Simulation summary

r2SCAN+U predicts that VFeNiO4 (Imma, no. 74) has a computed energy gap of 1.0 eV.

r2SCAN+U gives Fe4Cu3LiO12 (Im-3, no. 204) a computed energy gap of 0.0 eV.

HSEsol predicts that chalcopyrite cadmium silicon arsenide (I-42d, no. 122) has a computed energy gap of 1.5 eV. Experimentally, CdSiAs2 (I-42d) has a band gap of 1.6 eV.

HSE06 hybrid DFT gives Rb2NiSb2 (Cmcm) a computed energy gap of 1.2 eV.

HSE06 hybrid DFT gives AcYCl6 (P-6, no. 174) a computed energy gap of 5.8 eV.

HSE06 hybrid DFT gives Lu2SrBaO5 (P4/mmm, no. 123) a computed energy gap of 4.0 eV.

HSE06 hybrid DFT predicts that WTeSe (Pm, no. 6) has a computed energy gap of 1.3 eV.

HSE06 hybrid DFT predicts that ordered Hf0.7Ti0.3O2 (P2/c, no. 13) has a computed energy gap of 5.2 eV.

HSE06 hybrid DFT predicts that monoclinic sodium hexafluoroscandate has a computed energy gap of 9.2 eV.

r2SCANh predicts that CdLa3NaO6 (R-3c, no. 167) has a computed energy gap of 4.1 eV.

DFT (PBE) gives SrBaSb2As (Fmmm, no. 69) a computed energy gap of 0.0 eV.

HSE06 hybrid DFT predicts that In5Au2Ag3Se10 (P1, no. 1) has a computed energy gap of 1.4 eV.

r2SCAN meta-GGA gives Mg6Sr4Li2N7 (P3m1, no. 156) a computed energy gap of 0.0 eV.

HSE06 hybrid DFT gives CsKPt3Se4 (Fdd2) a computed energy gap of 2.2 eV.

HSEsol gives Bi2BaLi4 (R-3m, no. 166) a computed energy gap of 0.8 eV.

an optimally tuned hybrid with spin-orbit coupling gives lithium potassium molybdate (KLiMoO4) (P63, no. 173) a computed energy gap of 7.6 eV.

DD-RSH-CAM with spin-orbit coupling gives InBa2S3Br (Amm2, no. 38) a computed energy gap of 3.9 eV.

r2SCAN meta-GGA gives C40 vanadium disilicide a computed energy gap of 0.0 eV. In the lab, VSi2 (P6422) shows a band gap of 0 eV (a metal, no gap).

DFT (PBE) predicts that Al3Pt (Pm-3n, no. 223) has a computed energy gap of 0.0 eV.

r2SCAN+rVV10 predicts that MoBrCl2 (Cmc21, no. 36) has a computed energy gap of 2.4 eV.

HSE06 hybrid DFT predicts that AsOBr (C2, no. 5) has a computed energy gap of 4.1 eV.

r2SCAN meta-GGA predicts that ZnBaAs (Immm, no. 71) has a computed energy gap of 0.0 eV.

HSE06 hybrid DFT predicts that CuYBaTeSe2 (Cmcm, no. 63) has a computed energy gap of 1.5 eV.

r2SCAN meta-GGA predicts that CaBaGe (Pnma, no. 62) has a computed energy gap of 0.5 eV.